Calculated properties

- orthorhombic ZnCu₂GeS₄, copper-site cobalt, x_Co = 25%: HISS calculated largest energy gap near the Fermi level 1.827 eV, calculated E_gap (HOMO-LUMO) 1.827 eV, total spin magnetic moment of the cell 2 μB, maximum site-projected spin moment 1.863 μB [experimental value: undoped ZnCu2GeS4 (wurtz-stannite, Pmn21): band gap 2.25 eV (direct)]
- SnTlCl₃ in R3c: HSE06 calculated largest energy gap near the Fermi level 4.050 eV, calculated E_gap (HOMO-LUMO) 4.050 eV
- SnCa₂GeTe₄ in P2/m, neutral vacant calcium site (site 2 of 2), 32-atom supercell: EV93 calculated largest energy gap near the Fermi level 1.243 eV, calculated E_gap (HOMO-LUMO) 0.000 eV
- HfSe₃ in P2₁/m, hafnium-site chromium, 1-in-8 replacement: HSE06 calculated largest energy gap near the Fermi level 0.937 eV, calculated E_gap (HOMO-LUMO) 0.937 eV, total spin magnetic moment of the cell 2 μB, maximum site-projected spin moment 3.078 μB [experimental value: undoped HfSe3 (P21/m): band gap 1.02 eV]
- CSiO₄ in P2₁, neutral vacant oxygen site (site 2 of 4), 24-atom supercell: MS2 calculated largest energy gap near the Fermi level 6.200 eV, calculated E_gap (HOMO-LUMO) 6.200 eV
- Sr₂AsCl in R-3m, neutral interstitial arsenic, 28-atom supercell: PBEsol calculated largest energy gap near the Fermi level 1.070 eV, calculated E_gap (HOMO-LUMO) 0.000 eV
- TeO2 in C2/c, V substituting for Te, 1 in 8: HSE06 calculated largest energy gap near the Fermi level 3.030 eV, calculated E_gap (HOMO-LUMO) 3.030 eV, total spin magnetic moment of the cell 1 μB, maximum site-projected spin moment 0.982 μB [experimental value: undoped TeO2 (amorphous): optical gap 3.44 eV]
- Cu2CdGeS2Te2 in C2, Zn substituting for Cd, 1 in 4: DSH calculated largest energy gap near the Fermi level 1.281 eV, calculated E_gap (HOMO-LUMO) 1.281 eV
- ilmenite-type TiZnO₃ in R-3, oxygen-site silicon, 1-in-24 replacement: r2SCAN0 (remark: doubtful: the cells may differ in a second way, such as a distortion that only some of them made, so their differences needn't come from the stated change) calculated largest energy gap near the Fermi level 2.737 eV, calculated E_gap (HOMO-LUMO) 2.737 eV [experimental value: undoped TiZnO3 (R-3): band gap 3.1 eV]
- chalcopyrite GaCuTe₂ in I-42d, gallium-site germanium, 1-in-8 replacement: HSE06 calculated largest energy gap near the Fermi level 0.258 eV, calculated E_gap (HOMO-LUMO) 0.000 eV [experimental value: undoped GaCuTe2 (chalcopyrite, I-42d): band gap 1.24 eV (direct)]
- Mo₄S₅Te₃ in Pm, neutral interstitial sulfur, 24-atom supercell: HSE06+D3(BJ) calculated largest energy gap near the Fermi level 0.739 eV, calculated E_gap (HOMO-LUMO) 0.739 eV
- ZnTe, zinc-site tungsten, 1-in-16 replacement: MN15 (remark: doubtful) calculated largest energy gap near the Fermi level 2.334 eV [experimental value: undoped ZnTe (zincblende, F-43m): band gap 2.28 eV (300 K)]